Simulation summary

Calculations on marcasite FeS2 (Pnnm) (at 8 GPa) with mBEEF yield a volume of 12.8 Å³/atom. As measured, FeS2 (Pnnm) at ambient pressure has a volume of 13.61 Å³/atom (diffraction).

With HSE06+D3(BJ), we obtain for trigonal Sc2B (P-3m1) a volume of 20.2 Å³/atom.

With DFT (r2SCAN), we obtain for Ag2SrGeCl6 (R3) a volume of 26.6 Å³/atom.

With HSEsol, we obtain for hexagonal IrCu3 (P63/mmc) a volume of 12.1 Å³/atom.

With DFT (PBEsol), we obtain for tetragonal ordered Mg0.2Zn0.8Te (I-4) a volume of 28.9 Å³/atom.

Calculations on 1T-NbTe2 (P-3m1) (at 1 GPa) with BEEF-vdW yield a volume of 27.3 Å³/atom. Measurements on NbTe2 (C2/m) at ambient pressure find a volume of 26.20 Å³/atom (diffraction).

Calculations on rhombohedral CrSbF6 (R-3) with DFT (PBEsol) (remark: doubtful: two programs disagree under PBEsol) yield a volume of 15.1 Å³/atom.

With hybrid DFT (HSE06), we obtain for BaSr2Cd2O5 (C2/m) a volume of 16.1 Å³/atom.

Calculations on triclinic Hg2SnGeAsP3 (P1) with DFT (PBEsol) yield a volume of 24.3 Å³/atom.

Calculations on triclinic ScAsS3Se (P1) with DFT (r2SCAN) yield a volume of 25.1 Å³/atom.

With DFT (LDA), we obtain for trigonal PtAu (P-3m1) a volume of 15.8 Å³/atom.

With vdW-DF2, we obtain for rhombohedral Ti3S (R-3c) a volume of 18.1 Å³/atom.